Task: estimate the r²SCAN result for ordered GaAs0.5Sb0.5 (Cm, monoclinic) (-3% uniaxial strain along [100]).
Answer: lattice constant a 13.40 Å, lattice constant b 4.190 Å, lattice constant c 7.281 Å, density 5.537 g/cm³, mean distance to the nearest neighbour 2.483 Å and shortest distance from Sb to its first shell of neighbours 2.597 Å

Q: What does r²SCAN give for PdNi2Ge4 (R-3m) (+4.5% biaxial strain in the (0001) plane)?
A: The lattice constant a is 3.981 Å, the lattice constant c is 24.75 Å, the density is 7.542 g/cm³, the mean distance to the nearest neighbour is 2.466 Å, the shortest distance from Ge to its first shell of neighbours is 2.400 Å and the longest distance from Ge to its first shell of neighbours is 3.002 Å.

Q: What does HSE06 give for KCuSe (P6_3/mmc, hexagonal)?
A: The lattice constant a is 4.201 Å, the lattice constant c is 9.720 Å, the density is 4.060 g/cm³ and the mean distance to the nearest neighbour is 2.762 Å.
In the lab, KCuSe (P63/mmc) shows a = 4.18 Å.

Q: What does r²SCAN give for HfO2 (P42/nmc) (+1% uniaxial strain along [110])?
A: The lattice constant a is 3.590 Å, the lattice constant c is 5.195 Å, the density is 10.44 g/cm³, the mean distance to the nearest neighbour is 2.063 Å, the shortest distance from Hf to its first shell of neighbours is 2.063 Å and the longest distance from Hf to its first shell of neighbours is 2.063 Å.
In experiments on unstrained HfO2 (tetragonal, P42/nmc), the density is 10 g/cm³.

Task: estimate the r²SCAN result for Ru3Ir2Ag (P3m1, trigonal).
Answer: lattice constant a 2.706 Å, lattice constant c 13.54 Å, density 15.39 g/cm³ and mean distance to the nearest neighbour 2.659 Å

Task: estimate the HSE06 result for BaPbHf2O6 (Imm2, orthorhombic).
Answer: lattice constant a 5.876 Å, lattice constant b 8.300 Å, lattice constant c 5.935 Å, density 9.150 g/cm³ and mean distance to the nearest neighbour 2.161 Å

Q: What does GGA-PBEsol give for SrRuIrO6 (P312)?
A: The lattice constant a is 5.262 Å, the lattice constant c is 5.110 Å, the density is 6.462 g/cm³ and the mean distance to the nearest neighbour is 1.999 Å.

Task: estimate the r²SCAN result for 21R-silicon carbide (R3m, rhombohedral).
Answer: lattice constant a 3.079 Å, lattice constant c 52.87 Å, density 3.222 g/cm³ and mean distance to the nearest neighbour 1.885 Å
In the lab, it shows a = 3.08, c = 52.89 Å (21R). In the lab, SiC (4H, P63mc) shows a density of 3.21 g/cm³.

Q: What does r2SCAN+rVV10 give for ZrSeTe (C2/m, monoclinic) (+0.8% uniaxial strain along [100])?
A: The lattice constant a is 14.62 Å, the lattice constant b is 3.891 Å, the lattice constant c is 6.738 Å, the density is 5.740 g/cm³, the mean distance to the nearest neighbour is 2.756 Å and the shortest distance from Se to its first shell of neighbours is 2.679 Å.

Task: estimate the r²SCAN result for KNaTe (P-62m, hexagonal).
Answer: lattice constant a 8.347 Å, lattice constant c 5.077 Å, density 3.084 g/cm³, mean distance to the nearest neighbour 3.311 Å and mean distance from Na to its 12 nearest neighbours 3.641 Å

Task: estimate the r²SCAN result for Y3Pd2Zn (P4/mmm, tetragonal).
Answer: lattice constant a 3.542 Å, lattice constant c 10.41 Å, density 6.931 g/cm³ and mean distance to the nearest neighbour 3.037 Å

Q: What does GGA-PBEsol give for La3ZnIn2 (P4/mmm, tetragonal)?
A: The lattice constant a is 3.754 Å, the lattice constant c is 11.90 Å, the density is 7.045 g/cm³ and the mean distance to the nearest neighbour is 3.282 Å.

Task: estimate the r²SCAN result for La2YNi2 (Cmmm, orthorhombic).
Answer: lattice constant a 4.420 Å, lattice constant b 14.27 Å, lattice constant c 3.964 Å, density 6.432 g/cm³ and mean distance to the nearest neighbour 2.776 Å

Q: What does r²SCAN give for tetragonal strontium hafnate (+0.75% biaxial strain in the (110) plane)?
A: The lattice constant a is 5.753 Å, the lattice constant c is 8.356 Å, the density is 7.543 g/cm³, the mean distance to the nearest neighbour is 2.190 Å, the shortest distance from O to its first shell of neighbours is 2.071 Å and the longest distance from O to its first shell of neighbours is 2.090 Å.
In the lab, unstrained SrHfO3 (perovskite) shows a density of 7.74 g/cm³ (from unit-cell volume).

Q: What does HSE06 give for LuAlO3 (Imma)?
A: The lattice constant a is 5.172 Å, the lattice constant b is 7.419 Å, the lattice constant c is 5.190 Å, the density is 8.335 g/cm³ and the mean distance to the nearest neighbour is 1.947 Å.
As measured, LuAlO3 (perovskite, Pnma) has a density of 8.34 g/cm³ (single crystal).

Q: What does r²SCAN give for NbAg4 (I4/m, tetragonal) (-3% biaxial strain in the (001) plane)?
A: The lattice constant a is 6.222 Å, the lattice constant c is 4.366 Å, the density is 10.30 g/cm³, the mean distance to the nearest neighbour is 2.773 Å, the shortest distance from Nb to its first shell of neighbours is 2.791 Å and the longest distance from Nb to its first shell of neighbours is 2.932 Å.